Compound; Symmetry; Case; Theory; Remark; Result; measured
Ti4CN3; Pm-3m; -; PET-OMAD-S (machine-learned potential); -; Debye temperature from elastic constants 905.9 K; -
Al6P3Sb2As (100); C2; d_slab = 12.3 Å; PBE; -; E_vac − E_VBM 5.2 eV; -
InAlN2; P3m1; neutral vacancy on the In sublattice (V_{In}) (site 3 of 3), supercell of 36 atoms; PBE+D3(BJ); doubtful: the moment doesn't fit the electron count, so bands are partly filled on this k-mesh; "total spin magnetic moment of the cell 2.612 μ_B; maximum site-projected spin moment 0.465 μ_B"; -
In5B2AlP8; Pm; -; PET-OMAD-S (machine-learned potential); -; "Hill-averaged shear modulus GH 37.97 GPa; Young's modulus (Voigt–Reuss–Hill average) 97.92 GPa; highest phonon frequency at q = 0 for the cell used in the calculation 647.6 cm-1"; -
SnSeO4; -; nanosheet; PBEsol; -; CBM depth below vacuum 4.6 eV; -
zinc-blende boron monophosphide (110); F-43m; d_slab = 9.6 Å; HSE06@PBE; -; computed electronic band gap 1.3 eV; bulk BP (zinc blende, F-43m): band gap = 2.0 eV
Sr2HfTiO6 (100); I4/m; d_slab = 8.4 Å; PBE; -; E_vac − E_VBM 6.1 eV; -
In3GaAs4; P-43m; -; PBE; -; lattice parameter along the a axis 6.079 Å; -
C54 titanium disilicide; -; neutral vacancy on the Ti sublattice (V_{Ti}), 36-atom supercell, Si-rich conditions; SevenNet-0 (machine-learned potential); -; defect formation energy 1.1 eV; -
CrNb3S6; P6322; neutral vacancy on the Nb sublattice (V_{Nb}) (site 1 of 2), supercell of 40 atoms; PBEsol; -; "mean radial displacement of the defect's first coordination shell (positive outward) -0.019 Å; maximum host-atom displacement 0.106 Å"; -
TaGeSi; P3212; -; PBE; -; atomic volume 16 Å³/atom; -
tellurium-I (0001); -; d_slab = 10.0 Å; PBE; -; WF 4.5 eV; Te (P3121): work function = 4.95 eV
Hf3ZrS4Se4; P3m1; sheet, 2 layers; LDA; doubtful; CBM depth below vacuum 5.5 eV; -
FeTeS; Pmn21; -; PBE; -; B0 114 GPa; -
Sb4Se5S; -; nanosheet; r2SCAN; doubtful: it includes the strain energy of another functional's geometry; ΔHf -0.2 eV atom⁻¹; -
Ge2Sb2Se5; P-3m1; nanosheet, 2 monolayers; rev-vdW-DF2; -; "average nearest-neighbor distance 2.808 Å; distance between the outermost atomic planes 29.44 Å; average interlayer distance d 16.05 Å"; -
cubic Laves phase NbCo2; -; neutral Nb-on-Co antisite (Nb_{Co}), supercell of 24 atoms; PBE; doubtful; total spin magnetic moment of the cell 0.018 μ_B; -
rhombohedral Bi; R-3m; (10-11) surface, 7.4 Å film; PBE; -; WF 4.3 eV; Bi (rhombohedral, R-3m): work function = 4.2 eV
Nb2MoReS8; Pmm2; -; LDA; doubtful: it includes the strain energy of another functional's geometry; ΔHf -1.0 eV atom⁻¹; -
β-Li2SO4; P21/c; -; PBE; -; ΔHf -1.9 eV atom⁻¹; formation enthalpy = -343.33 kcal/mol (β)
NiFe (001); C2/m; d_slab = 8.5 Å; vdW-DF-C09; -; total magnetic moment per atom 1.7 μB/atom; -
CdHgS2 (11-20); P3m1; d_slab = 6.2 Å; PW91; -; CBM depth below vacuum 4.2 eV; -
argutite (germanium(IV) oxide); -; (001) facet, d_slab = 4.3 Å; PBE0@PBE; -; CBM depth below vacuum 5.7 eV; -
B1 cadmium(II) telluride (110); -; d_slab = 10.7 Å; PBE; -; surface energy σ 0.3 J/m2; -
Ti2CO2; I-4m2; sheet, 2 layers; GLLB-SC; -; hole effective mass mh* harmonically averaged over directions 2.091 m0; -
GaAl5P2As4 (010); Cm; d_slab = 18.0 Å; PBEsol+D3(BJ); -; CBM depth below vacuum 4.4 eV; -
Mo2S2SeTe; Cm; nanosheet, 2 monolayers; PBE+D3(BJ); doubtful; conduction-band effective mass 1.13 m0; -
Nb6AlIn; Pm-3; -; PBE+SOC; -; average DOS within approximately ±0.4 eV of the Fermi level 1.287 states/eV per atom; -
HfZr2SnS8; C2/m; neutral vacancy on the S sublattice (V_{S}) (next to 1 Hf, 1 Sn and 1 Zr), supercell of 24 atoms; PBE; doubtful; "total spin magnetic moment of the cell 0.222 μ_B; maximum site-projected spin moment 0.025 μ_B"; -
zinc tungsten oxide; P2/c; -; r2SCAN; -; atomic volume 11 Å³/atom; volume = 11.07 Å³/atom (293 K, diffraction)
WMn; Cmm2; -; PBEsol; -; "lattice parameter along the a axis 3.121 Å; b-axis length 4.248 Å; unit-cell edge length c 12.12 Å; density ρ 14.81 g/cc; average nearest-neighbor distance 2.482 Å; smallest interatomic separation 2.336 Å"; -
B1 lead monotelluride; -; substitutional Al impurity at the Pb site (Al_{Pb}), 1-in-16 replacement; SevenNet-l3i5 (machine-learned potential); -; substitution energy 0.7 eV; -